| crystal | space group | case | functional | volume [Å³/atom] | experiment |
|---|---|---|---|---|---|
| K3 Nb2 O8 Y1 | P-3m1 | - | r2SCAN meta-GGA | 18 | - |
| 1T-titanium diselenide | P-3m1 | - | DFT-LDA | 20 | volume = 21.80 Å³/atom (diffraction) |
| Pt2 Rh1 Sc1 | P4/mmm | +2% uniaxial strain along [100] | revTPSS | 15 | - |
| Se2 Sr1 Zr1 | P6_3/mmc | - | MS1 | 25 | - |
| PtAlSn | F-43m | - | HSE06 hybrid DFT | 19 | - |
| Ir1 Mg1 Zn2 | P4/mmm | - | HISS | 14 | - |
| Ba1 N3 V1 | Cmcm | at 16 GPa | r2SCAN+SOC | 14 | - |
| C1 Ge7 | Pmm2 | - | optB88-vdW | 21 | - |
| AgHg2InS4 | I-42m | +2% uniaxial strain along [001] | r2SCAN meta-GGA | 25 | - |
| GaAl3N4 | P-4m2 | +2% biaxial strain in the (100) plane | DFT (PBEsol) | 11 | - |
| Ba2 Pt2 Zn1 | Immm | - | r2SCAN meta-GGA | 26 | - |
| B1 In4 P5 | R3m | - | HSE06 hybrid DFT | 23 | - |
| ordered TaMo0.5W1.5 | Cmmm | - | MACE-MPA-0 (machine-learned potential) | 17 | - |
| Cd1 Cu1 Ga1 S3 | Cm | -3% biaxial strain in the (001) plane | r2SCAN meta-GGA | 20 | - |
| Cu2 Hg1 Pb1 S4 | I-42m | - | mBEEF | 22 | - |
| Al1 Cu1 Mo1 | Imma | - | DFT (PBEsol) | 13 | - |
| Au1 La1 Y1 Zn1 | F-43m | - | AM05 | 24 | - |
| Cl1 F1 Lu1 O6 S2 Sc1 | Pm | - | r2SCAN meta-GGA | 16 | - |
| Ru1 Sn2 | I4/mcm | - | HISS | 19 | volume = 19.37 Å³/atom (diffraction) |
| calcium hexafluorotitanate | C2/m | - | DFT-LDA | 17 | CaTiF6 (R-3m): volume = 16.99 Å³/atom (diffraction) |
| C11b Ti2Pd | - | - | PET-OMAD-S (machine-learned potential) | 16 | volume = 16.00 Å³/atom (diffraction) |
| C4 Cs2 K1 Pt2 Rb1 | Cm | - | PET-OMat-S (machine-learned potential) | 28 | - |
| ordered Ge0.5Si0.5C | P-6m2 | at 4.5 GPa | PET-OMAD-S+D3(BJ) (machine-learned potential) | 13 | - |
| Pb2 S1 Te3 Zn2 | Pm | - | DFT (PBEsol) | 29 | - |